Computed values

With MEAM (force field), we obtain for CSi7 (Amm2) (+1.2% biaxial strain in the (100) plane) a cell volume per atom of 18.0 Å³ per atom.
With DFT (PBEsol), we obtain for Mg2CdZnO4 (P3m1, No. 156) a cell volume per atom of 13.0 Å³ per atom.
Calculations on Ti5Nb2NiSi8 (Pm) (-1% biaxial strain in the (001) plane) with PET-OMat-S (machine-learned potential) yield a cell volume per atom of 14.9 Å³ per atom.
With DFT (PBEsol), we obtain for Sb4PO4I (C2/m) a cell volume per atom of 17.9 Å³ per atom.
Calculations on FeS (P4/nmm, No. 129) ((001)-plane biaxial strain: +1.6%) with DFT-LDA yield a cell volume per atom of 15.0 Å³ per atom. When unstrained FeS (P4/nmm) is measured, the volume is 17.03 Å³/atom (298 K, diffraction).
Calculations on IrGe (Pnma, No. 62) ((001)-plane biaxial strain: +0.5%) with r2SCAN meta-GGA yield a cell volume per atom of 15.8 Å³ per atom. Experiment gives unstrained IrGe (Pnma) a volume of 15.37 Å³/atom (diffraction).
With non-SCC DFTB (tight binding), we obtain for 4H diamond (C) a cell volume per atom of 5.7 Å³ per atom. As measured, C (Fd-3m) has a volume of 5.67 Å³/atom (323 K, diffraction).
With DFT (PBEsol), we obtain for Ta2Nb2TiN5 (C2/m, No. 12) a cell volume per atom of 10.3 Å³ per atom.
With WC, we obtain for K2AuAlI6 (P4/mmm, No. 123) (at p = 4 GPa) a cell volume per atom of 33.5 Å³ per atom.
Calculations on TiBiFe2O6 (R3, No. 146) with PET-OMat-S (machine-learned potential) (remark: not the ground state) yield a cell volume per atom of 12.2 Å³ per atom.
With MACE-MPA-0 (machine-learned potential), we obtain for CaZrPt2Pb (Cmmm, No. 65) (at p = 2 GPa) a cell volume per atom of 21.4 Å³ per atom.
Calculations on SnPtCo2O4 (C2/m, No. 12) with DFT (PBEsol) yield a cell volume per atom of 10.8 Å³ per atom.
Calculations on Al4TeSe2S (P3m1, No. 156) with PET-OMAD-S+D3(BJ) (machine-learned potential) yield a cell volume per atom of 23.9 Å³ per atom.
With PET-OMat-S (machine-learned potential), we obtain for MgCd3S3Se (R3m) a cell volume per atom of 26.3 Å³ per atom.
Calculations on InNaO (P-42m, No. 111) with MACE-MPA-0 (machine-learned potential) yield a cell volume per atom of 21.8 Å³ per atom.
With DFT (PBEsol), we obtain for Nb2Cu (P4/mmm, No. 123) a cell volume per atom of 17.5 Å³ per atom.